DFT results

DFT (PBEsol) run on Ag3SO4F (P-43m) (remark: without LO-TO splitting) finished: highest optical phonon frequency at Γ = 1018 1/cm
PET-OMat-S (machine-learned potential) run on Hf3TaO (Pm-3m) (remark: without LO-TO splitting) finished: highest optical phonon frequency at Γ = 459 1/cm
DFT (PBEsol) run on SnGeS4 (I-4) (remark: without LO-TO splitting) finished: highest optical phonon frequency at Γ = 385 1/cm
hybrid DFT (HSE06) run on YScSi2 (Amm2) (remark: without LO-TO splitting) finished: highest optical phonon frequency at Γ = 377 1/cm
PET-OMat-S (machine-learned potential) run on Mg4RhCu (I422), +2.25% [110]/[001] shear strain (remark: without LO-TO splitting) finished: highest optical phonon frequency at Γ = 282 1/cm
DFT (PBEsol) run on Sr3LaY3O9 (R3) (remark: without LO-TO splitting) finished: highest optical phonon frequency at Γ = 633 1/cm
MACE-MPA-0 (machine-learned potential) run on Cu2ZnSiS2Se2 (Fmm2), -3% (001) biaxial strain, out-of-plane dimension fixed (remark: without LO-TO splitting) finished: highest optical phonon frequency at Γ = 456 1/cm
DFT (PBEsol) run on K2TlTaSe4 (I-42m) (remark: without LO-TO splitting) finished: highest optical phonon frequency at Γ = 270 1/cm
SG4 run on Al2GeS (I-42d) (remark: without LO-TO splitting) finished: highest optical phonon frequency at Γ = 389 1/cm
PET-OMAD-S (machine-learned potential) run on infinite-layer SrCuO2 (remark: without LO-TO splitting) finished: highest optical phonon frequency at Γ = 506 1/cm [experiment: SrCuO2 (Cmcm): highest zone-centre phonon 580 cm⁻¹ (single crystal, polarized far-infrared reflectivity fit)]
DFT (r2SCAN) run on Ag2CuTaTe4 (P-42m) (remark: without LO-TO splitting) finished: highest optical phonon frequency at Γ = 209 1/cm
DFT (PBEsol) run on Zr2NiAs4 (P-4m2) (remark: without LO-TO splitting) finished: highest optical phonon frequency at Γ = 311 1/cm
DFT (r2SCAN) run on CsScSe2 (C2/c) (remark: without LO-TO splitting) finished: highest optical phonon frequency at Γ = 370 1/cm
DFT (r2SCAN) run on YInSc2Te2 (P4mm), +1.6% biaxial strain in the (001) plane, other dimensions held (remark: without LO-TO splitting) finished: highest optical phonon frequency at Γ = 248 1/cm
vdW-DF2 run on Ca2SF2 (P-3m1), +3% [0001]/[1-100] shear strain (remark: without LO-TO splitting) finished: highest optical phonon frequency at Γ = 320 1/cm
rev-vdW-DF2 run on Pt3S2Se4 (P-3m1) (remark: without LO-TO splitting) finished: highest optical phonon frequency at Γ = 316 1/cm
DFT (PBEsol) run on lithium aluminum selenide (LiAlSe2) (P-4m2) (remark: without LO-TO splitting) finished: highest optical phonon frequency at Γ = 427 1/cm
DFT-LDA run on cadmium cyanamide (CdCN2) (R-3m), +1.2% [11-20]/[1-100] shear strain (remark: without LO-TO splitting) finished: highest optical phonon frequency at Γ = 2057 1/cm
r2SCAN+D3(BJ) run on BaSrTe2O8 (R-3) (remark: without LO-TO splitting) finished: highest optical phonon frequency at Γ = 814 1/cm
DFT (PBEsol) run on Sc3SiTe2 (Immm) (remark: without LO-TO splitting) finished: highest optical phonon frequency at Γ = 340 1/cm
MACE-MPA-0 (machine-learned potential) run on Ta2WTiC4 (Cmmm) (remark: without LO-TO splitting) finished: highest optical phonon frequency at Γ = 711 1/cm
DFT (r2SCAN) run on HfZr4Ag (P4/mmm) (remark: without LO-TO splitting) finished: highest optical phonon frequency at Γ = 181 1/cm
DFT (PBEsol) run on NbVFe (Imma), +2.4% (010) biaxial strain, out-of-plane dimension fixed (remark: without LO-TO splitting) finished: highest optical phonon frequency at Γ = 351 1/cm
HSE06+D3(BJ) run on BiRhI6 (C2), -1.5% uniaxial deformation along [100] (remark: without LO-TO splitting) finished: highest optical phonon frequency at Γ = 216 1/cm